compound; space group; system; functional; result; experimental value
LaOs2; P63/mmc; -; vdW-DF3-opt2; energy of formation -0.07 eV/atom; -
strontium aluminum niobate; Fm3̄m; -; PBE0; electronic permittivity 4.00; -
C-type lutetium sesquioxide; -; -; rev-vdW-DF2; lattice constant a 10.361 Å; a = 10.391 Å
molybdenum; -; -; r2SCAN+D4; "longitudinal speed of sound 6.63 km/s; transverse speed of sound 3.55 km/s; Debye temperature 471 K"; longitudinal speed of sound = 6213 m/s, transverse speed of sound = 3350 m/s (bcc), Debye temperature = 460 K (bcc)
cerium tritelluride; Cmcm; -; LAK; spin moment of Ce 1.02 μB; -
Cu₃SbSe₄; I4̄2m; -; BLYP; "elastic constant C33 64.5 GPa; elastic constant C44 25.1 GPa; elastic constant C66 23.5 GPa"; -
indium monophosphide; -; -; PET-OMAD, Reuss's bound at 300 K, on a structure that the potential relaxed and DFT didn't; bulk modulus 64 GPa; bulk modulus = 71 GPa (from measured elastic constants)
EuCdGeS₄; Ama2; -; revPBE; calculated band gap 0.31 eV; band gap = 2.5 eV (orthorhombic)
A15 Zr3Au; Pm-3n; -; r2SCANh; lattice constant a 5.506 Å; a = 5.482 Å (A15)
orthorhombic perovskite strontium metaplumbate; -; -; r2SCAN; "lattice constant a 6.013 Å; lattice constant b 8.355 Å; lattice constant c 5.876 Å"; a = 5.951 Å (powder X-ray diffraction, on the paper's own axes)
half-Heusler TiNiSb; -; -; rVV10; net moment 0.00 μB/atom; -
Ba₆Al₄(B₆O₁₃)(B₆O₁₄)(BO₃)₂; P1̄; structure relaxed at the r²SCAN level; r2SCAN0; calculated least direct gap 7.31 eV; -